DFT results

When NbPtZn [No. 63] is calculated with DFT-HSE06 (remark: doubtful: it relaxed to a cell whose proportions differ from the given one's by over 8%), the energy of formation is -0.5 eV/atom.

When Re3S3Se2Te [No. 8] is calculated with r²SCAN+D3(BJ), the density of states within about 0.4 eV of the Fermi level is 0.343 states/eV per atom and the highest zone-centre vibration of the computed cell is 408.4 cm⁻¹.

When In4AuSbAs4 [Imm2] is calculated with DFT-r2SCAN, the density of states within about 0.4 eV of the Fermi level is 0.359 states/eV per atom and the highest zone-centre vibration of the computed cell is 216.7 cm⁻¹.

We ran DFT-r2SCAN on V2NbFe [No. 225] and found that its density is 7.801 g/cm³, its mean distance to the nearest neighbour is 2.588 Å, its lattice constant a is 5.976 Å and its mean distance from the Nb site to its 8 nearest neighbours is 2.588 Å.

When ThOHF [R-3m] is calculated with r²SCAN+D3(BJ), the volume is 13 Å³/atom.

When InN [F-43m] (-1.6% biaxial strain in the (001) plane) is calculated with optB88-vdW, the volume is 16 Å³/atom. In experiments on unstrained InN (P63mc), the volume is 15.39 Å³/atom (diffraction).

When Fe3PbGe2 [No. 187] (constrained to the Fe3Sn2Pb lattice) is calculated with DFT (LDA), the net moment is 1.2 μB/atom.

When HfSeH2 [No. 160] (biaxially strained by -0.75% in the (0001) plane) is calculated with DFT-HSE06, the computed band gap is 1.1 eV.

When D022 Ni3Al is calculated with r²SCAN+rVV10, the volume is 11 Å³/atom.

We ran DFT-r2SCAN on ReRh2 [No. 63] (biaxially strained by -1% in the (010) plane) and found that its volume is 14 Å³/atom.

When YCuOS [No. 166] is calculated with DFT-HSE06, the mean electron mass is 0.38 m_e.

When NiPt3 [No. 221] (constrained to the TaPt3 lattice) is calculated with PBEsol+DMFT, the largest lasting moment of a d shell in the paramagnet is 0.609 μB, the largest instantaneous moment of a d shell is 1.080 μB and the mass enhancement of the quasiparticles is 1.778.